DFT results

PBEsol run on Mg2CdHg4Se7 [R3m, no. 160] finished: polycrystalline shear modulus in the Voigt-Reuss-Hill approximation = 14.33 GPa, aggregate Young's modulus Y (VRH) = 39.24 GPa, elastic constant C11 = 75.38 GPa, elastic constant C12 = 41.42 GPa, elastic constant C13 = 35.08 GPa, elastic constant C33 = 75.47 GPa
PBEsol run on SrCrF6 [R-3, no. 148] (remark: doubtful: it relaxed to a cell whose proportions differ from the given one's by over 8%; without LO-TO splitting) finished: highest optical phonon frequency at Γ = 623 cm⁻¹
PBEsol run on NaFeS3 [R-3], +2% biaxial strain in the (0001) plane, other dimensions held finished: strain energy per atom = 6.836 meV atom⁻¹, mean in-plane stress σ∥ (positive = tensile) = 2.813 GPa
r2SCAN+SOC run on Nb4B2SnTe [P-6m2, no. 187], under uniaxial strain of -1.2% in the [11-20] direction finished: average volume per atom = 17 Å^3/atom
HSE06 run on Ba2S3 [Cmc21, no. 36] finished: calculated band gap = 2.8 eV
PET-OMat-S (machine-learned potential) run on ScPt2Al [P63/mmc, no. 194] (remark: without LO-TO splitting) finished: highest optical phonon frequency at Γ = 315 cm⁻¹
HSE06 run on AgInI4 [I-4, no. 82] finished: calculated minimum direct energy gap = 3.190 eV
HSE06 run on CdGa2O4 [P-42m, no. 111], under biaxial strain of +1.2% in the (001) plane finished: calculated minimum direct energy gap = 3.114 eV [experimental value: unstrained CdGa2O4 (Fd-3m): band gap = 3.5 eV (powder, diffuse reflectance)]
HSE06 run on ScInS2 [R-3m, no. 166] finished: calculated minimum direct energy gap = 2.191 eV, hole effective mass (harmonic mean over directions) = 0.287 m0, polycrystalline shear modulus in the Voigt-Reuss-Hill approximation = 28.87 GPa, aggregate Young's modulus Y (VRH) = 73.13 GPa, elastic constant C11 = 98.24 GPa, elastic constant C12 = 26.09 GPa
HSE06+D3(BJ) run on NbPtS3Se [P3m1, no. 156] finished: formation energy from the elements = -0.6 eV atom⁻¹
AM05 run on ordered Al0.5In0.25Ga0.25P0.25Sb0.75 [Amm2, no. 38] finished: frequency of the lowest Γ-point optical mode (negative values denote imaginary frequencies) = 28.59 cm⁻¹
r2SCAN+SOC run on B5P3BiSb [R3m, no. 160] (remark: doubtful: it includes the strain energy of another functional's geometry) finished: formation energy from the elements = 0.2 eV atom⁻¹